NiRu3Si8 in Pm-3m
functional: SevenNet-0 (machine-learned potential)
volume per atom: 14.8 Å³/atom

InGaSe2 in P-3m1, neutral H interstitial, 32-atom cell, from the pure elements
functional: rev-vdW-DF2
formation energy E_f: 1.24 eV

2H-CuScO2(11-20) slab in P63/mmc, No. 194, 4.8-Å-thick slab
functional: DFT (PBEsol)
⟨d_NN⟩: 1.865 Å
separation of the film's two opposite outermost atomic planes: 3.067 Å
separation of the closest pair of atoms: 1.809 Å

magnesium germanium nitride in R3m, No. 160
functional: PET-MAD-S 1.6 (machine-learned potential)
VRH shear modulus G: 82.21 GPa
E_Hill: 205.4 GPa
C11: 273.8 GPa
C12: 85.18 GPa
C13: 47.22 GPa
C33: 323.9 GPa

manganese thiophosphate, 2D sheet
functional: DFT (PBE)
lattice constant a: 6.086 Å
vertical distance between the top and bottom atoms: 3.249 Å

ordered Sn0.5Si0.5O2(010) slab in Cmmm, No. 65, 13.0-Å-thick slab
functional: DFT-LDA
remark: doubtful: it includes the strain energy of another functional's geometry
E_surf: 1.54 J/m2

WTaSi2C4 in P3m1, No. 156, Va_C (q = 0) center (next to 3 Ta and 1 W), relative to the pure elements, supercell of 32 atoms
functional: PET-OMat-S (machine-learned potential)
formation energy E_f: 0.25 eV

Ti2CN in C2/m, No. 12
functional: r2SCAN meta-GGA
volume per atom: 9.8 Å³/atom

SnCsI2Br perovskite in P4/mmm, No. 123
functional: rSCAN
volume per atom: 45.8 Å³/atom

Cu4Ag3Pt in R3m, No. 160
functional: EAM (force field)
remark: without LO-TO splitting
maximum zone-center phonon frequency (no LO-TO splitting): 257 1/cm

chromium orthovanadate-III(110) slab, 13.9-Å-thick slab
functional: PET-OMat-S (machine-learned potential)
E_surf: 1.64 J/m2

In4TeSeS2 in Cm
functional: vdW-DF-cx
formation energy from the elements: -0.51 eV/atom

MgSb2O6 in P42/mnm, (100) surface, 9.5 Å film
functional: MS2
calculated bandgap energy: 2.17 eV
observed: bulk MgSb2O6 (P42/mnm): optical gap 4.05 eV (the middle of three measurements from 3.86 to 4.3 eV, at an unstated temperature)

corundum-type titanium sesquioxide(0001) slab in R-3c, No. 167, 4.7-Å-thick slab
functional: DFT (PBE)
⟨d_NN⟩: 1.880 Å
separation of the film's two opposite outermost atomic planes: 2.760 Å
separation of the closest pair of atoms: 1.843 Å

Pd2Te2SeS in P3m1, neutral Se-on-Pd antisite (next to 6 Te), 36-atom cell
functional: PBE+D3(BJ)
D(E) averaged from about 0.4 eV below to about 0.4 eV above E_F: 0.456 states/eV per atom

AsP in C2, No. 5, 2D sheet, 1-layer-thick film
functional: HSEsol
EA: 3.74 eV

Ga3Co2ZnHf3 in P-6, No. 174
functional: DFT (PBEsol)
formation energy from the elements: -0.56 eV/atom

RhRu(100) slab in C2, No. 5, 12.6-Å-thick slab
functional: DFT (PBEsol)
D(E) averaged from about 0.2 eV below to about 0.2 eV above E_F: 1.143 states/eV per atom

Ti2GeSiO8 in C2, No. 5
functional: r2SCAN meta-GGA
hole effective mass m_h* harmonically averaged over directions: 2.105 m_0
frequency of the highest optical mode at Γ in the computed cell: 1099 1/cm

delafossite CoPtO2
functional: PET-OMat-S (machine-learned potential)
volume per atom: 10.5 Å³/atom

ScLiTe4 in P21/c, No. 14, P_Te center (next to 1 Li, 2 Sc and 1 Te), sublattice concentration 1/16
functional: DFT (PBEsol)
lattice constant a: 6.935 Å
lattice parameter b: 6.903 Å
c-axis length: 6.823 Å
average bond length at the dopant site (4 nearest neighbors): 2.593 Å
change in average atomic volume: -2.512 %

BiSbS3 in Cm, No. 8
functional: PBEsol+D3(BJ)
remark: doubtful: it includes the strain energy of another functional's geometry
formation energy from the elements: -0.41 eV/atom

NbSSe in R3m, No. 160, 2D sheet, 3 ML
functional: DFT-LDA
remark: doubtful
work function φ: 6.12 eV

Ga3As2Sb in I-4m2, Zn substituting for Ga (next to 4 As), 1 in 15
functional: DFT (PBE)
lattice constant a: 4.175 Å
c-axis length: 17.72 Å
average bond length at the dopant site (4 nearest neighbors): 2.494 Å
change in average atomic volume: -0.994 %